GaIn4As5(1 0 0) surface in Imm2, thickness t = 4.3 Å by SCAN => CBM depth below vacuum 3.6 eV
Nb2PdSe3S3, two-dimensional structure by DFT-PBE (remark: doubtful) => work function Φ 5.2 eV
AlN in F-43m, (110) surface, 10.8 Å film by HSE06@PBE => calculated minimum vertical band gap 4.106 eV; vs measured: AlN (F-43m): smallest direct gap 5.93 eV (film, spectroscopic ellipsometry)
SnTa6Ge in Pm-3, point defect Si_Ge, sublattice concentration 1/4 by DFT-PBEsol => lattice parameter a 5.189 Å, ⟨d⟩ from the doped site to its 12 NNs 2.862 Å, volume change per atom -0.290 %